First-principles data

According to PBEsol, K2AgTiF6 (Fm-3m) (remark: doubtful: the cells may be in different spin or electronic states, so their differences needn't come from the stated change) has a mean atomic volume of 16.2 Å^3/atom.

According to PBE, spinel nickel indium sulfide (remark: doubtful) has a mean atomic volume of 21.4 Å^3/atom.

According to LDA, PdPtNi2O4 (C2/m) (+2.4% biaxial strain in the (100) plane) has a mean atomic volume of 10.5 Å^3/atom.

At the r2SCAN level, SnSi2Ge3 (Cc) (-1.5% biaxial strain in the (001) plane) shows a mean atomic volume of 22.9 Å^3/atom.

At the vdW-DF-cx level, MgPbO2 (P4mm) (remark: doubtful: it relaxed to a cell whose proportions differ from the given one's by over 8%) shows a mean atomic volume of 16.5 Å^3/atom.

At the PET-MAD-S 1.6 (machine-learned potential) level, AlGa5As6 (Cm) shows a mean atomic volume of 22.8 Å^3/atom.

In the lab, CuAu (P4/mmm) shows a volume of 14.39 Å³/atom (diffraction). At the PBE level, L10 CuAu shows a mean atomic volume of 15.0 Å^3/atom.

According to GFN1-xTB (tight binding), ordered Ge1.5Si0.5C (P3m1) (at 8 GPa) has a mean atomic volume of 16.1 Å^3/atom.